r2SCAN+D3(BJ) run on InGa7Se4S4 (space group Pm), substitutional As impurity at the Se site (AsSe) (site 3 of 4), 1 in 8 finished: cell length a = 6.452 Å, length of lattice vector b = 3.725 Å, c-axis length = 15.57 Å, average distance from the impurity site to the 3 nearest atoms = 2.394 Å, per-atom volume change ΔV/V0 = -1.248 %
r2SCAN run on HfGeSe (space group P4/nmm) finished: cell length a = 3.714 Å, c-axis length = 8.194 Å; vs measured: a = 3.69, c = 8.2 Å
r2SCAN run on La-Au-Ga compound La2Au2Ga (space group P4/mbm), substitutional Lu impurity at the La site (LuLa), 1 in 12 finished: cell length a = 8.007 Å, c-axis length = 3.972 Å, average distance from the impurity site to the 10 nearest atoms = 3.156 Å, per-atom volume change ΔV/V0 = -1.418 %
PBEsol run on magnesium aluminum oxide spinel (space group Fd-3m) finished: cell length a = 8.106 Å; vs measured: a = 8.083 Å (face-centred cubic)
r2SCAN run on magnesium indium tin arsenide MgIn2SnAs4 (space group I-42m) finished: cell length a = 6.099 Å, c-axis length = 12.07 Å
r2SCAN+D3(BJ) run on BaBi4O6Cl2 (space group I4/mmm), substitutional I impurity at the Cl site (ICl), 1 in 4 finished: cell length a = 3.951 Å, c-axis length = 32.63 Å, average distance from the impurity site to the 21 nearest atoms = 3.814 Å, per-atom volume change ΔV/V0 = 4.551 %
r2SCAN run on Hf-Co-Al compound HfCoAl (space group P31m), substitutional Ga impurity at the Co site (GaCo) (9-fold site), 1 in 9 finished: cell length a = 6.828 Å, c-axis length = 3.437 Å, average distance from the impurity site to the 9 nearest atoms = 2.742 Å, per-atom volume change ΔV/V0 = 1.716 %
r2SCAN run on HfZrTiPdNi3As4 (space group P1), Si substituting for As (5-fold site), 1 in 12 finished: cell length a = 3.780 Å, length of lattice vector b = 6.376 Å, c-axis length = 7.296 Å, average distance from the impurity site to the 5 nearest atoms = 2.387 Å, per-atom volume change ΔV/V0 = -0.254 %